Calculated properties

According to PBE, orthorhombic BaSrHfSnO6 in #47 has a ρ_calc of 7.139 g/cc, an average nearest-neighbour interatomic distance of 2.247 Å, a unit-cell parameter a of 4.173 Å, a b-axis length of 5.862 Å, a unit-cell edge length c of 5.878 Å and an average distance from the Sn site to its 6 nearest neighbors of 2.078 Å.
According to LDA, trigonal Hf2ZrTiSe8 in #164 has a density of states N(E) averaged over approximately EF ± 0.4 eV of 0.230 states/eV per atom.
At the HSE06@PBE level, LiHTaNbO6 in R3 shows a calculated VBM–CBM gap of 4.84 eV.
At the PBEsol level, rhombohedral Cd5SeTe4 in #160 shows a unit-cell parameter a of 4.538 Å, a unit-cell edge length c of 55.48 Å, a ρ_calc of 5.797 g/cc and an average nearest-neighbour interatomic distance of 2.757 Å.
At the WC level, cubic NiAl (nickel monoaluminide) in #198 (cell parameters taken from PtAl) shows a density of states N(E) averaged over approximately EF ± 0.2 eV of 0.375 states/eV per atom.
According to PBE+D3(BJ), monoclinic InCu7O4 in #12 (remark: doubtful: it includes the strain energy of another functional's geometry) has a formation enthalpy of -0.34 eV per atom.
According to GW (G0W0 from PBE), orthorhombic GaAl5As6 in #25 has a calculated VBM–CBM gap of 1.93 eV.
According to PBEsol, a 2D slab of GeBi2Te4 (biaxial strain ε∥ = +1.5%) (remark: doubtful: the gap is so narrow that the bands may be crossed or inverted) has a calculated VBM–CBM gap of 0.13 eV.
At the PBE level, cubic LiPtGa2 in #225 shows a V/N of 14.8 Å^3/atom. In experiments on it, the volume is 13.87 Å³/atom (diffraction).
According to PBE+D3(BJ), 3R-molybdenum diselenide in #160 has a harmonic average of the effective mass of holes over crystal directions of 0.885 m_e. As measured, MoSe2 (P63/mmc) has a hole mass of 0.6 m_e (monolayer, 80 K, micro-ARPES).
At the r²SCAN level, trigonal MoReS3Se in #156 (remark: doubtful: it includes the strain energy of another functional's geometry) shows a formation enthalpy of -0.60 eV per atom.
According to PBEsol, hexagonal Ta2NbC3 in #187 has a V/N of 12.9 Å^3/atom.